{"compound": "Cd₂SSe", "space_group": "No. 156", "system": "(10-10) biaxial strain, ε_∥ = +2.4%, ε_⊥ = 0", "method": "Stillinger-Weber (force field)", "strain energy per atom [meV/atom]": 12.68, "half-trace of the in-plane stress tensor (compression negative) [GPa]": 3.096}
{"compound": "L12 AgPt₃", "system": "-4.5% strain applied along the [001] axis", "method": "PET-OMat-S (machine-learned potential)", "strain energy per atom [meV/atom]": 8.810, "applied uniaxial stress (σ > 0 for tension) [GPa]": -3.672}
{"compound": "HfZrO₄", "space_group": "No. 59", "method": "HSE06@PBE", "theoretical band gap E_g [eV]": 6.22}
{"compound": "SrBi2O4", "system": "sheet", "method": "LAK", "CBM depth below vacuum [eV]": 1.79}
{"compound": "SnPS₃", "space_group": "No. 14", "system": "(001) biaxial strain, ε_∥ = +1.5%, ε_⊥ = 0", "method": "PBE0@PBE", "theoretical E_g^dir [eV]": 3.382}
{"compound": "Al₂SeS", "space_group": "No. 156", "method": "HSE06", "theoretical E_g^dir [eV]": 3.173}
{"compound": "Ag5CdAl2", "space_group": "Pmm2", "method": "PET-OMAD-S (machine-learned potential)", "formation energy [eV/atom]": -0.09}
{"compound": "Ba₂ScTaO₆", "space_group": "No. 25", "system": "under uniaxial strain of +3% in the [100] direction, other dimensions fixed", "method": "PBEsol", "theoretical band gap E_g [eV]": 1.19, "experiment": "unstrained Ba2ScTaO6 (Fm-3m): band gap 4.66 eV (powder, diffuse reflectance)"}
{"compound": "MoPt₂Si₃", "space_group": "No. 26", "method": "r2SCAN", "length of lattice vector a [Å]": 3.492, "b-axis lattice constant [Å]": 9.206, "lattice constant c [Å]": 5.500, "ρ [g cm⁻³]": 10.71, "mean nearest-neighbour distance [Å]": 2.436, "minimum first-shell coordination distance d_min of Si [Å]": 2.387, "experiment": "a = 3.484, b = 9.151, c = 5.482 Å (293 K, diffraction, on the paper's own axes)"}
{"compound": "InScMn₂O₆", "space_group": "No. 164", "method": "PBE", "DOS near E_F (about ±0.2 eV) [states/eV per atom]": 0.149, "degree of spin polarisation around E_F [%]": 9.97, "highest spin magnetic moment among all atomic sites [Bohr magnetons]": 3.806}
{"compound": "GaAlO₃", "space_group": "No. 8", "system": "-1% isotropic strain within the (010) plane", "method": "PBE", "electron band mass [m_0]": 0.31}
{"compound": "Ba₃V₂O₅F₂", "space_group": "No. 139", "method": "PBE+U", "magnetic moment per atom [Bohr magnetons per atom]": 0.00}